According to DFT-r2SCAN, LiInRh4O8 [F-43m] has a formation energy of -1.21 eV per atom.
At the DFT-r2SCAN level, Cl2 O4 Zn1 [#2] shows a magnetic moment of 0.00 μB per atom.
According to optB86b-vdW, LaOBr [P4/nmm] has a calculated band gap of 3.63 eV. In the lab, it shows a band gap of 5.35 eV (powder, diffuse reflectance).
At the r2SCAN+rVV10 level, Ba2NbO4 [I4/mmm] shows a magnetic moment of 0.00 μB per atom.
According to DFT-r2SCAN, Ta2AlC MAX phase [P63/mmc] has a root-mean-square Fermi velocity of 6.86 10⁵ m/s.
At the DFT-r2SCAN level, Ba2 H4 Ir1 [#139] shows a formation energy of -0.66 eV per atom.
According to r2SCAN+rVV10, Mg2MoTe2Cl4 [P3m1] has a formation energy of -1.58 eV per atom.
At the DFT-r2SCAN level, As2 Nb3 Se5 [#221] shows a formation energy of -0.78 eV per atom.
According to DFT-r2SCAN, cupric sulfide [#216] has a least plasma energy over polarisations of 5.86 eV, a share of sunlight that a flat surface absorbs of 24 % and a transmittance of daylight through a film 200 nm thick of 1 %.
According to the Wannier-Mott model (on r2SCAN's masses and permittivity), 2H-tungsten sulfoselenide has a radius of the exciton by the Wannier-Mott model of 16.5 Å and a binding energy of the exciton by the Wannier-Mott model of 0.041 eV.
At the r2SCAN+rVV10 level, thallium antimony sulfide [#15] shows a density of 5.97 g/cm³ and a cohesive energy of 3.22 eV/atom. Measurements on TlSbS2 (weissbergite, P-1) find a density of 5.79 g/cm³.
According to DFT-r2SCAN, TiWB2 [Amm2] has a volume of 10.2 Å³ per atom.
According to DFT-PBEsol, Hf2 N3 Na1 [#71] has an electronic permittivity of 9.44, a lowest optical vibration at Γ of 115 cm⁻¹, a highest vibration at Γ, with the longitudinal shift of 630 cm⁻¹ and a mean frequency of the polar vibrations of 193 cm⁻¹.
At the DFT-r2SCAN level, AcSn4 [Cmmm] shows a density of 7.92 g/cm³, an energy above competing phases of 93 meV/atom, a cohesive energy of 3.62 eV/atom and a states at Fermi level of 0.56 per eV per atom.
At the DFT-r2SCAN level, Al1 Cs1 Si1 [#129] shows a density of 3.57 g/cm³, an energy above competing phases of -5 meV/atom, a cohesive energy of 3.10 eV/atom and a states at Fermi level of 0.17 per eV per atom.
At the DFT-r2SCAN level, potassium dichloroargentate [#123] (temperature: 300, carriers: holes, doping: 19) shows an electronic permittivity, as AMSET was given it of 3.3.